Simulation summary

Within HSE06 hybrid DFT, the neutral V_{Ag} defect (site 1 of 3) in monoclinic AgCu2 (space group No. 8) (supercell of 36 atoms) is found to have a N(E) within ~0.4 eV of EF of 0.235 states/eV per atom.

Within r2SCAN meta-GGA, the neutral V_{Ga} defect (4-fold site) in hexagonal Ba3Ga5 (space group No. 194) (supercell of 32 atoms) is found to have a N(E) within ~0.4 eV of EF of 0.426 states/eV per atom.

Within HSE06 hybrid DFT, orthorhombic Mn2BrI5 (space group No. 38) is found to have a largest atomic spin magnetic moment of 4.256 μ_B.

Within PBEsol+U, HfTi3Zr4O4 (space group P3m1) (remark: doubtful: it includes the strain energy of another functional's geometry) is found to have an energy relative to the composition-weighted average of HfZrO and TiZrO in their P3m1 forms of 0.854 meV atom⁻¹.

Experiment gives TaIrSi (Pnma) a = 6.381, b = 3.787, c = 7.268 Å (diffraction, on the paper's own axes). Within r2SCAN meta-GGA, orthorhombic TaIrSi (space group No. 62) is found to have a lattice parameter along the a axis of 6.400 Å, a lattice parameter b of 3.780 Å, a c-axis lattice parameter of 7.274 Å, a density of 15.14 g/cm^3, a mean nearest-neighbour distance of 2.482 Å and a closest atom–atom distance of 2.393 Å.

tetragonal Ga4PAs2Sb (space group No. 82) was studied in HSE06 hybrid DFT, where its formation energy equals -0.39 eV per atom.

trigonal Li2SnF6 (space group No. 150) was studied in HSE06 hybrid DFT, where its formation energy equals -2.84 eV per atom.

The O_{N} defect (next to 3 In and 3 Sc) in monoclinic ScInN2 (space group No. 15) (1 out of 16) was studied in HSE06 hybrid DFT, where its calculated largest gap near EF equals 2.514 eV and its calculated ε(lowest unoccupied) − ε(highest occupied) equals 0.000 eV.